DFT results

Crystal; Space group; System; experimental value; Method; Remark; Result
NaPdAu₃C₆N₆; P312; at 16 GPa; -; OFR2; doubtful: the average over energy may be far from the value at the Fermi level itself, and can even change the other way; DOS near EF (about ±0.4 eV) 0.334 states/eV per atom
C₁₄H₈N₂Se₃; Pca2₁; -; volume 12.67 Å³/atom (296 K, diffraction); PET-OMat-S+D3(BJ) (machine-learned potential); -; volume 12.3 Å³/atom
ordered Hg₀.₂₅Cd₀.₇₅Se₀.₇₅Te₀.₂₅; P3m1; -; -; DFT (r2SCAN); doubtful: the gap is so narrow that the bands may be crossed or inverted; calculated smallest direct gap 0.094 eV
MgSn₂S₂Se; I4mm; -; -; DFT-PBEsol; -; calculated bandgap energy 0.00 eV
zincblende MgTe; -; -; -; mBJ; -; median ħω of optical transitions 5.723 eV
Sc₂ZrNiCu₂Ga₃; Ima2; -; -; SevenNet-0 (machine-learned potential); -; "G_Hill 18.30 GPa; aggregate Young's modulus Y (VRH) 51.92 GPa; maximum zone-centre vibrational frequency of the computational cell 205.9 cm^-1; total-energy difference E − E(ordered Amm2) 0.178 meV atom⁻¹; Poisson's ratio (Hill) 0.418; vL (polycrystal) 4.474 km s⁻¹"
AgPtAu6; I4/mmm; -; -; DFT (r2SCAN); -; volume 17.2 Å³/atom
CdS (cadmium sulfide); Cmcm; -; CdS (α (hexagonal), P63mc): formation enthalpy -162 kJ/mol (298 K); DFT (LDA); doubtful: it includes the strain energy of another functional's geometry; ΔHf -0.46 eV/atom
Pd₂S₃ (palladium sulfide); R3̄m; -; -; rev-vdW-DF2; -; DOS near EF (about ±0.2 eV) 0.319 states/eV per atom
Sn2Ge2Si3; R3m; -; -; SevenNet-l3i5 (machine-learned potential); -; "G_Hill 25.87 GPa; aggregate Young's modulus Y (VRH) 68.20 GPa; stiffness matrix element C11 101.5 GPa; stiffness matrix element C12 46.19 GPa; stiffness matrix element C13 40.51 GPa; stiffness matrix element C33 104.8 GPa"
ordered Mg₀.₁₂₅Zn₀.₈₇₅Te; I4̄2m; -; -; DFT-PBEsol; -; volume 28.6 Å³/atom
CaCoF₅ (calcium cobalt fluoride); Immm; -; -; DFT-PBEsol; doubtful: it relaxed to a cell whose proportions differ from the given one's by over 8%; volume 14.5 Å³/atom
PdInSn4; P4/mmm; -; -; RPA@r²SCAN; -; ΔHf -0.09 eV/atom
Hf₂VS₅Te; P3m1; -; -; rVV10; -; "DOS near EF (about ±0.2 eV) 0.395 states/eV per atom; spin polarisation of the electronic states near the Fermi level 72.96 %; max. atomic spin moment ms 1.266 Bohr magnetons"
ordered Cd₀.₅Hg₀.₅S; Pna2₁; -0.75% biaxial strain in the (001) plane; -; DFT-PBEsol; -; "strain energy per atom 0.833 meV atom⁻¹; half-trace of the in-plane stress tensor (compression negative) -0.711 GPa"
Ta₃ReS₆Se₂; Imm2; -; -; r²SCAN+D3(BJ); -; volume 19.6 Å³/atom
Sr₂W₃O₈ (strontium tungsten oxide); C2/m; -2.4% biaxial strain in the (010) plane; -; hybrid DFT (HSE06); doubtful; calculated smallest direct gap 0.221 eV
Na2Ba2UO2S4; P-1; -; -; DFT (r2SCAN); -; "wavenumber of the lowest-lying optical phonon at the Brillouin zone centre (negative if imaginary) 64.54 cm^-1; direction-averaged optical dielectric constant 4.710; static refractive index n(0) averaged over directions 2.170"
MoRu₈ intermetallic; I4/mmm; -; -; DFT-PBEsol; -; "crystal density 12.28 g/cm³; mean nearest-neighbor separation 2.661 Å; unit-cell edge length a 8.042 Å; unit-cell parameter c 3.784 Å; average distance from the Ru site to its 12 nearest neighbors 2.677 Å"
C₁₄H₂₄Pb₂; C2/m; -; -; HSE06+D3; -; calculated bandgap energy 5.47 eV
NbCrMo₄ intermetallic; Cmmm; -; -; DFT-PBEsol; -; "DOS near EF (about ±0.2 eV) 0.574 states/eV per atom; G_Hill 113.7 GPa; aggregate Young's modulus Y (VRH) 297.3 GPa; Poisson's ratio (Hill) 0.307; vL (polycrystal) 6.475 km s⁻¹; transverse wave speed cT in a polycrystalline solid 3.413 km s⁻¹"
Tl₃Bi₃Te₅Se; Cm; -; -; BLYP; doubtful: it includes the strain energy of another functional's geometry; ΔHf -0.29 eV/atom
quaternary Heusler MnRhCoSn; F-43m; -; -; MACE-MPA-0 (machine-learned potential); -; "G_Hill 54.50 GPa; aggregate Young's modulus Y (VRH) 148.1 GPa; stiffness matrix element C11 202.1 GPa; stiffness matrix element C12 159.9 GPa; stiffness matrix element C44 100.6 GPa; Poisson's ratio (Hill) 0.358"
Mg₃BN₃; P4/mmm; +2% biaxial strain in the (001) plane, other dimensions held; -; hybrid DFT (HSE06); -; "mean nearest-neighbor separation 1.754 Å; shortest bond length from N to its first coordination sphere 1.341 Å; d_max from N to its first coordination shell 2.219 Å"